| formula | space group | system | method | remark | result | measured |
|---|---|---|---|---|---|---|
| KYNi$_4$As$_4$ | P4/mmm | (001) face, different surface termination, without spin polarization | r²SCAN | - | surface energy 0.56 J/m2 | - |
| Pd$_3$Ga$_4$Sn$_3$ | Im$\bar{3}$m | (110) face, another termination | r2SCAN+rVV10 | - | surface energy 0.85 J/m2 | - |
| BaLa2Au3Si3 | P-6m2 | - | GGA-PBE | - | formation energy -0.78 eV/atom | - |
| ErOs$_2$ | Fd$\bar{3}$m | - | r²SCAN | - | density 17.25 g/cm³; states at Fermi level 1.01 per eV per atom | - |
| CuMo$_2$N$_3$ | P$\bar{6}$m2 | - | r2SCAN+rVV10 | - | volume 10.6 Å³/atom | - |
| BaTiO$_3$ (barium titanate) | Cmcm | - | r2SCAN+rVV10 | - | net magnetic moment 0.00 μB/atom | - |
| Rb$_3$CaH$_5$ | P4/mmm | - | r²SCAN | - | formation energy -0.39 eV/atom | - |
| c-zirconium(IV) nitride | I$\bar{4}$3d | - | r²SCAN | - | volume 11.1 Å³/atom | volume 10.94 Å³/atom (diffraction) |
| 4H polytype of SiC containing 10^19 Al dopant atoms/cm³ after 2000 °C growth in a 10^−1 bar hydrogen ambient with anion share 1 followed by annealing at 1200 °C | - | - | HSE06 defect energies in mass action | hydrogen from H2 or its compound with the anion, whichever gives it the lower chemical potential | log10 of the holes per cm³ 17.82; supersaturation -0.898 eV | - |
| Rb$_5$TeCl$_3$ | P4/mmm | - | r2SCAN+rVV10 | - | density 3.37 g/cm³; cohesive energy 3.05 eV/atom | - |
| GdTeI | Pmmn | - | r2SCAN+rVV10 | - | volume 38.9 Å³/atom | - |
| LiBaIn$_2$I$_5$ | Cmc2$_1$ | - | HSE | - | calculated band gap 2.56 eV | - |
| NV⁻ center in 3C-SiC with 1.1% ¹³C and 4.7% ²⁹Si | - | - | Our DFT code (PBE, 216 sites) and PyCCE | - | nuclear memories per centre 0.684; Ramsey time T2* 0.570 µs | - |
| Si: silicon with 1 B and 3 N added, and 3 Si removed, structure e08ebe | - | - | Our DFT code (PBEsol) | - | energy from the start 0.30 eV | - |
| HfPd | Pmma | (100) face | r2SCAN+rVV10 | - | work function 4.03 eV | - |
| Zr$_2$CuGa$_5$ | I4/mmm | - | r²SCAN | - | formation energy -0.51 eV/atom | - |
| ScGeSbO6 | P321 | - | r²SCAN | - | density 5.77 g/cm³; energy above competing phases 49 meV/atom; cohesive energy 5.33 eV/atom | - |
| NiCuH | P4/mmm | (001) surface, no spin | r2SCAN+rVV10 | - | surface energy 1.79 J/m2 | - |
| sample of GaAs with 10^20.7 Zn and 10^18.7 Te dopant atoms per cubic centimeter that was grown at 1000 °C (anion share 0.7, hydrogen pressure 10^−1.5 bar) before annealing at 425 °C | - | - | HSE (33% exact exchange) defect energies in mass action | - | log10 of the holes per cm³ 20.52; log10 of the compensating charge per cm³ 19.86; log10 of the solubility per cm³ 20.36; supersaturation 0.140 eV | - |
| ThPtAlGe$_2$ | I4mm | (211) face | r2SCAN+rVV10 | - | surface energy 1.26 J/m2 | - |
| Li3CaH5 | Cmcm | - | GGA-PBE | - | calculated band gap 3.32 eV | - |
| O$_{3c}$ vacancy with one Ge neighbor in ZrO$_2$ under Δμ(O) = −3.9 eV | - | - | VASP (HSE06 single points, Freysoldt) | - | relaxation energy of the first electron 1.63 eV; optical depth of the first electron 3.67 eV; correlation energy U -0.525 eV; binding energy 0.486 eV | - |
| TlCuSiTe$_4$ | I$\bar{4}$ | - | r2SCAN+rVV10 | - | density 6.29 g/cm³; energy above competing phases 55 meV/atom; cohesive energy 3.16 eV/atom | - |
| Hg$_4$SiSe$_6$ | Cc | - | HSE | - | calculated band gap 0.73 eV | - |